Simulation summary

PET-OMat-S (machine-learned potential) run on tetragonal Co-Ni-Au compound CoNi12Au3 in P4/mmm finished: V/N = 12.1 Å³/atom
r²SCAN run on IrPt2AgAl4 in Pmmm finished: V/N = 14.5 Å³/atom
PET-OMat-S (machine-learned potential) run on tetragonal Zr3B2 (zirconium boride) in P4/mbm finished: V/N = 15.2 Å³/atom
GGA-PBEsol run on trigonal GeLaN2O2Sc in P3m1 finished: V/N = 15.4 Å³/atom
HISS+SOC run on tetragonal Rh-Ir-Al compound Rh3IrAl4 in P4/mmm finished: V/N = 13.0 Å³/atom
MACE-MPA-0 (machine-learned potential) run on La2YO2 in I4/mmm finished: V/N = 28.5 Å³/atom
GGA-PBEsol run on triclinic Sc2InGa2N5 (scandium indium gallium nitride) in P-1, P-1 ordering, 56% unlike pairs finished: V/N = 10.8 Å³/atom
HSEsol run on AuCu4In in Cmmm finished: V/N = 13.8 Å³/atom
HSE run on tetragonal Ta-Nb-In compound Ta3Nb3In2 in I4mm finished: V/N = 18.7 Å³/atom
r²SCAN run on Ti5In4Ga in P4/mmm, -3% uniaxial strain along [110] finished: V/N = 18.1 Å³/atom
GGA-PBEsol run on RbAu2PSe4 in I222 finished: V/N = 27.9 Å³/atom
r²SCAN+D4 run on monoclinic C2H8N4O3 in P21/c, 1 GPa finished: V/N = 8.0 Å³/atom [measured: C2H8N4O3 (P21/c) at ambient pressure: volume = 8.65 Å³/atom (293 K, diffraction)]
r²SCAN run on triclinic Os2SSb2Te in P-1, -1.2% strain applied along the [010] axis finished: V/N = 20.5 Å³/atom
r²SCAN run on tetragonal Sr4CdS5 (strontium cadmium sulfide) in I4/mmm finished: V/N = 26.3 Å³/atom
GGA-PBEsol run on monoclinic P3SbSi2Zn2 in C2 finished: V/N = 20.6 Å³/atom
rev-vdW-DF2 run on monoclinic PdAu2F5 (palladium gold fluoride) in C2/m, -1% strain applied along the [100] axis finished: V/N = 16.0 Å³/atom
PET-OMAD-S (machine-learned potential) run on monoclinic MgZn3Se4 (magnesium zinc selenide) in Cm, Cm ordering, 46% unlike pairs finished: V/N = 23.3 Å³/atom
r²SCAN run on Al4NAs3 in Amm2, at 6 GPa finished: V/N = 18.0 Å³/atom
BLYP+U run on monoclinic Mg2Cr2O7 (magnesium chromium oxide) in C2/m, parallel spins finished: V/N = 12.5 Å³/atom
N12 run on tetragonal Ta2Ti2BiSb (tantalum titanium bismuth antimonide) in I4mm (remark: doubtful: it relaxed to a cell whose proportions differ from the given one's by over 8%) finished: V/N = 19.2 Å³/atom
MACE-MPA-0 (machine-learned potential) run on tetragonal Pt12AlSi3 (platinum aluminum silicide) in P4/mmm finished: V/N = 14.9 Å³/atom
r²SCAN run on monoclinic Al2AuIS3 in Cm finished: V/N = 24.2 Å³/atom
HSE12s run on orthorhombic N3OTi4 in Cmmm finished: V/N = 9.3 Å³/atom
PET-OMat-S (machine-learned potential) run on orthorhombic Cs2Cu2ZrTe4 (cesium copper zirconium telluride) in C222 finished: V/N = 34.7 Å³/atom
GGA-PBEsol run on orthorhombic Sc-Li-Al-Sn compound ScLiAlSn in Pmmm finished: V/N = 18.6 Å³/atom
HSE run on Ni5AgIn9 in P31m, +1% biaxial strain in the (0001) plane finished: V/N = 18.6 Å³/atom
r²SCAN run on Ca2AuO2I in R-3m finished: V/N = 21.6 Å³/atom
r²SCAN run on monoclinic InGa2AlAs4 (indium gallium aluminum arsenide) in Pm finished: V/N = 24.2 Å³/atom
r²SCAN run on tetragonal V-Mo-Fe compound V6MoFe in P4/mmm finished: V/N = 13.0 Å³/atom
r²SCAN run on LiLuPtGe in F-43m finished: V/N = 16.5 Å³/atom
vdW-DF3-opt2 run on tetragonal Al4As3Sb in I-42m finished: V/N = 24.7 Å³/atom
GGA-PBEsol run on cubic Cu-Ir compound CuIr7 in Fm-3m finished: V/N = 13.8 Å³/atom